HSEsol gives InMnF3 (space group R3m, rhombohedral) a magnetic moment of 1.00 μB per atom. r²SCAN predicts that L12 Fe3Pt ((001) plane strained biaxially by +2.4%, remaining dimensions unchanged) has a magnetic moment of 2.33 μB per atom. In experiments on unstrained Fe3Pt (Cu3Au (L1_2) type, ordered, Pm-3m), the saturation moment per atom is 2.2 μB (extrapolated to 0 K, magnetization). PBEsol gives CrCo2Al (space group Fm-3m, cubic) ((111) plane strained biaxially by +1.5%, remaining dimensions unchanged) a magnetic moment of 0.75 μB per atom. As measured, unstrained CrCo2Al (Fm-3m) has a saturation moment per atom of 0.388 μB (at 4.2 or 5 K). PBEsol gives TiReSe4 (space group P-6m2, hexagonal) a magnetic moment of 0.00 μB per atom. rev-vdW-DF2 gives SnReS4 (space group P3m1, trigonal) a magnetic moment of 0.14 μB per atom. WC gives MnN (space group Fm-3m, cubic) (remark: not the ground state) a magnetic moment of 1.30 μB per atom. AM05 predicts that MoZrCrN3 (space group P3m1, trigonal) (in the HfZrCrN3 lattice) has a magnetic moment of 0.00 μB per atom. PBE+U predicts that Rb2B2VO6 (space group R-3m, rhombohedral) has a magnetic moment of 0.09 μB per atom. PBEsol predicts that WCoGe (space group P-62m, hexagonal) (under biaxial strain of -3% in the (10-10) plane) has a magnetic moment of 0.00 μB per atom. PBEsol gives CuNiMn4O8 (space group F-43m) a magnetic moment of 0.73 μB per atom. r²SCAN gives FeCoPtNi (space group Pmmm, orthorhombic) a magnetic moment of 1.48 μB per atom. Experimentally, Fe0.25Co0.25Ni0.25Pt0.25 (alloy, Fm-3m) has a saturation moment per atom of 1.464 μB (magnetization isotherm at 50 K). PBE predicts that VNbO4 (space group Pmma, orthorhombic) (+1.5% uniaxial deformation along [010]) has a magnetic moment of 0.27 μB per atom. LDA gives Ba2SiVS6 (space group P-3m1, trigonal) a magnetic moment of 0.10 μB per atom. PBE gives CsRbFe4As4 (space group Cmmm, orthorhombic) (under biaxial strain of -3.6% in the (100) plane) a magnetic moment of 0.32 μB per atom. PBEsol+U predicts that VO2 (space group Pnma, orthorhombic) has a magnetic moment of 0.33 μB per atom. r²SCAN predicts that Cu2FeSnS4 (space group Fmm2) (+3.38% shear strain between [010] and [100]) has a magnetic moment of 0.00 μB per atom. PBE gives MnFe7 (space group P2/m, monoclinic) ((001) plane strained biaxially by +3%, remaining dimensions unchanged) a magnetic moment of 2.08 μB per atom. PBEsol predicts that Mn6ZnPbC2 (space group P4/mmm, tetragonal) (in the Mn6ZnGaC2 lattice) has a magnetic moment of 0.82 μB per atom. PBEsol gives MoCo2 (space group Fd-3m) (+2.4% biaxial strain in the (001) plane) a magnetic moment of 0.54 μB per atom. r²SCAN predicts that Cr3MnSe4 (space group P2/m) (remark: not the ground state) has a magnetic moment of 1.96 μB per atom. SCAN gives Mn2FeCuSb2 (space group R3m, rhombohedral) a magnetic moment of 1.60 μB per atom. PBE predicts that Ta3VS10 (space group P4mm) has a magnetic moment of 0.07 μB per atom. revTPSS gives Ti2Co3Ag (space group R-3m) (remark: doubtful) a magnetic moment of 0.43 μB per atom. PBE+U gives Mn7CuPt2O12 (space group C2, monoclinic) a magnetic moment of 0.27 μB per atom.